CaMg2CdO4 (space group Cmmm), -3% biaxial strain in the (001) plane
functional: TASK
calculated minimum vertical band gap: 5.014 eV

InAl3Sb4 (space group R3m, No. 160)
functional: TASK
calculated minimum vertical band gap: 1.812 eV

NaBe4As3 (space group R-3m, No. 166)
functional: HSE
calculated minimum vertical band gap: 2.324 eV

SrNiF6 (space group R-3m, No. 166)
functional: PBE0
calculated minimum vertical band gap: 4.503 eV

Rb4KH5 (space group R-3m)
functional: HSE
calculated minimum vertical band gap: 3.979 eV

alpha-lithium oxide, +4.5% uniaxial strain parallel to [111]
functional: r²SCAN
calculated minimum vertical band gap: 5.794 eV

BSe (boron monoselenide) (space group R-3m, No. 166), in the BS lattice
functional: DD-r²SCANH
remark: doubtful: a control may not isolate what it is meant to, or may not be quite as described
calculated minimum vertical band gap: 4.580 eV

ZnIr2S4 (space group Fd-3m, No. 227), in the ZnIr2Se4 lattice
functional: HSE
calculated minimum vertical band gap: 2.027 eV

MgZnSe2 (space group R-3m, No. 166)
functional: ωB97X
calculated minimum vertical band gap: 5.838 eV

In3GaAlP5 (space group Cm, No. 8), at 6 GPa
functional: HSE
calculated minimum vertical band gap: 2.429 eV

Ba2AgP (space group R-3m, No. 166)
functional: B1WC
calculated minimum vertical band gap: 1.480 eV

cubic sodium sulfide
functional: DD-RSH-CAM
calculated minimum vertical band gap: 4.594 eV

In3GaTeS3 (space group Pm, No. 6), biaxially strained by +1% in the (001) plane
functional: HSE
calculated minimum vertical band gap: 2.094 eV

Sc2InN3 (space group P-3m1, No. 164), +1% uniaxial strain parallel to [0001]
functional: HSE
calculated minimum vertical band gap: 3.269 eV

Y2Ga2AlAs5 (space group R3m, No. 160)
functional: HSE
calculated minimum vertical band gap: 1.246 eV

Sr2SiO4 (space group I4/mmm)
functional: PBEsol+D3
calculated minimum vertical band gap: 4.646 eV

LiGeNO (space group Pmmn, No. 59)
functional: r²SCANh+SOC
calculated minimum vertical band gap: 3.440 eV

GeSi2 (space group P3m1, No. 156), uniaxially strained by +2.4% along [0001], zero transverse strain
functional: HSE
calculated minimum vertical band gap: 2.021 eV

ZnS (zinc sulfide) (space group P3m1, No. 156), +1.8% shear deformation between [0001] and [1-100]
functional: HSE
calculated minimum vertical band gap: 3.389 eV
experiment: unstrained ZnS (cubic, F-43m): band gap = 3.8 eV (single crystal)

beta-gallium(III) selenide, biaxially strained by +1.6% in the (001) plane, cell otherwise fixed
functional: r²SCAN+rVV10
calculated minimum vertical band gap: 1.568 eV
experiment: unstrained Ga2Se3 (β, Cc): band gap = 1.98 eV (300 K, electrical)

wurtzite mercury selenide (space group P6_3mc, No. 186)
functional: CAM-B3LYP
calculated minimum vertical band gap: 2.049 eV
experiment: HgSe (F-43m): band gap = 0.0 eV (zero-gap material)

zinc-blende BeSe (space group F-43m)
functional: r²SCAN-L
calculated minimum vertical band gap: 4.731 eV
experiment: smallest direct gap = 5.5 eV (zincblende, direct gap at zone centre)

Ag2ScGaSSe3 (space group P1, No. 1)
functional: r²SCAN-L
calculated minimum vertical band gap: 1.877 eV

Na2CaHfTe4 (space group P2/m), -1.6% biaxial strain in the (001) plane
functional: HISS+SOC
calculated minimum vertical band gap: 0.780 eV
strain energy: 3.613 meV per atom
average in-plane stress (σxx + σyy)/2 (tensile > 0): -1.204 GPa

Ca5TeSe4 (space group Immm, No. 71)
functional: HSE
calculated minimum vertical band gap: 2.783 eV

BaGaBO3F2 (space group P63/m), on the lattice of BaAlBO3F2
functional: DFT-LDA
calculated minimum vertical band gap: 5.582 eV

ScNbO4 (scandium niobate) (space group C2/m, No. 12), biaxially strained by +1.6% in the (001) plane
functional: GW (G0W0@PBEsol)
calculated minimum vertical band gap: 5.547 eV
experiment: unstrained ScNbO4 (monoclinic wolframite-type, P2/c): band gap = 4.8 eV (powder, UV-vis diffuse reflectance)

InGaS2 (space group R3m, No. 160), uniaxially strained by +1% along [0001], zero transverse strain
functional: HSE12
calculated minimum vertical band gap: 2.372 eV

K2Li4LaAcAs4 (space group C2/m, No. 12), biaxially strained by +1% in the (001) plane, cell otherwise fixed
functional: LAK
calculated minimum vertical band gap: 1.522 eV

CsIrTe2 (space group R-3m), +1.5% uniaxial strain along [0001]
functional: DD-r²SCANH
calculated minimum vertical band gap: 1.681 eV

Pb3Zn2SeTe4 (space group R3m, No. 160)
functional: HSE
calculated minimum vertical band gap: 1.465 eV
hole eff. mass (directional harmonic avg.): 0.432 m₀

Li3NbO4 (lithium orthoniobate) (space group I4/mmm, No. 139), at 6 GPa
functional: evGW0@PBEsol
calculated minimum vertical band gap: 3.225 eV